Simulation summary

VTiSi₂ [#47] by PBEsol -> mean density of states in a window of roughly ±0.4 eV centred on EF 0.703 states/eV per atom
L11 CuNi [#166], Ni_Cu (q = 0) defect, 32-atom cell by PBEsol (remark: doubtful) -> mean density of states in a window of roughly ±0.4 eV centred on EF 0.979 states/eV per atom
Nb₃S₄ [#176] by r²SCAN -> mean density of states in a window of roughly ±0.4 eV centred on EF 0.415 states/eV per atom
AlB2-type ZrB₂, Hf_Zr defect, 1 in 8 by PBEsol -> mean density of states in a window of roughly ±0.4 eV centred on EF 0.096 states/eV per atom
Mn₂TiB₆ [#166], V_B (q = 0) defect, 36-atom cell by PBE -> mean density of states in a window of roughly ±0.4 eV centred on EF 0.407 states/eV per atom, spin polarization near the Fermi level 0.58 %, net magnetic moment of the simulation cell (spin only) 14.88 Bohr magnetons, maximum local spin moment 2.074 Bohr magnetons
TaWO₄ [#113], V_W (q = 0) defect, 24-atom cell by PBE -> mean density of states in a window of roughly ±0.4 eV centred on EF 0.350 states/eV per atom
body-centered cubic Rb, potassium at a substitutional site, 1/32 substitution by r²SCAN -> mean density of states in a window of roughly ±0.4 eV centred on EF 0.871 states/eV per atom
MoCoNi3Si7 [R3m] by PBEsol -> mean density of states in a window of roughly ±0.4 eV centred on EF 0.440 states/eV per atom
CuSrP [#194] by LDA -> mean density of states in a window of roughly ±0.4 eV centred on EF 0.145 states/eV per atom
CuRh2O4 [Fd-3m] by PBEsol -> mean density of states in a window of roughly ±0.4 eV centred on EF 0.646 states/eV per atom, spin polarization near the Fermi level -24.94 %, maximum local spin moment 0.208 Bohr magnetons; vs lab value: CuRh2O4 (tetragonally distorted spinel, I41/amd): ordered moment 0.56 μB (powder, for Cu, 4 K, neutron scattering)
NbSiC₂ [#160], V_Si (q = 0) defect, 28-atom cell by AM05 -> mean density of states in a window of roughly ±0.4 eV centred on EF 0.295 states/eV per atom
Sn₃Ge₅ [#26] by PBE -> mean density of states in a window of roughly ±0.4 eV centred on EF 0.092 states/eV per atom
LiAuSn2 [P-3m1] by LDA -> mean density of states in a window of roughly ±0.4 eV centred on EF 0.359 states/eV per atom
Sn₄NiCo [#123], Ag_Ni defect, 1 in 4 by PBE -> mean density of states in a window of roughly ±0.4 eV centred on EF 0.536 states/eV per atom
TaNb₂TiC₄ [#10], Nb_Ti (q = 0) defect, 32-atom cell by PBEsol -> mean density of states in a window of roughly ±0.4 eV centred on EF 0.335 states/eV per atom
NiPdSi₂ [#31], Ag_Pd defect, 1 in 8 by AM05 -> mean density of states in a window of roughly ±0.4 eV centred on EF 0.311 states/eV per atom
Ta₃Ti₃C₄Si₂ [#156], vanadium at the tantalum position (site 3 of 3), 1 in 12 by r²SCAN -> mean density of states in a window of roughly ±0.4 eV centred on EF 0.347 states/eV per atom
SnGeSb₂ [#160], Se_Sb defect (next to 1 Ge and 3 Sn), 25% Se by PBE -> mean density of states in a window of roughly ±0.4 eV centred on EF 0.405 states/eV per atom
WTaN₂ [#25] by TPSS -> mean density of states in a window of roughly ±0.4 eV centred on EF 0.378 states/eV per atom
ZrTi4N5 [Immm], O substituting for N (site 1 of 3), 20% O by LDA -> mean density of states in a window of roughly ±0.4 eV centred on EF 0.487 states/eV per atom
Sn₂Sc [#141] by optB86b-vdW -> mean density of states in a window of roughly ±0.4 eV centred on EF 0.486 states/eV per atom
LiB2C4 [Amm2] by PBEsol -> mean density of states in a window of roughly ±0.4 eV centred on EF 0.212 states/eV per atom
GeSi₂C₂Sn [#119], V_C (q = 0) defect, 30-atom cell by PBEsol -> mean density of states in a window of roughly ±0.4 eV centred on EF 0.223 states/eV per atom
NiPtIr₂Si₄ [#6] by r²SCAN -> mean density of states in a window of roughly ±0.4 eV centred on EF 0.200 states/eV per atom